* cubic Cs2PdAuF6 (space group Fm-3m): DFT (PBE) V/N 18.3 A^3/atom
* InGa3O6 (space group R3), +3% biaxial strain in the (0001) plane, other dimensions held: DFT (LDA) (remark: doubtful) E(ε) − E(0) 28.64 meV/atom
* trigonal ZrTiS4 (space group P-3m1), biaxial ε_∥ = -1.2%, (0001) plane: DFT (LDA) calculated band gap E_g 0.00 eV
* trigonal InGa3Se3S (space group P3m1), biaxial ε_∥ = +1%, (0001) plane: PBE+D3(BJ) strain component in the direction normal to (0001) -0.675 %
* trigonal Al3P2As (space group P3m1), biaxial ε_∥ = +2.25%, (10-10) plane: PET-MAD-S 1.6 (machine-learned potential) lowest zone-centre optic mode frequency (negative when imaginary) 81.27 cm^-1
* trigonal ZrSnSe4 (space group P-3m1): vdW-DF-C09 V/N 25.4 A^3/atom
* cubic perovskite caesium lead chloride: DFT (PBE) V/N 37.4 A^3/atom [measured: volume 35.22 Å³/atom (diffraction)]
* tetragonal Cs3HI2 (space group P4/mmm): PBE+D3(BJ) mass density 3.311 g/cm³, average nearest-neighbor distance 3.472 Å, a-axis length 5.247 Å, lattice parameter c 11.90 Å, average distance from the Cs site to its first coordination shell 3.593 Å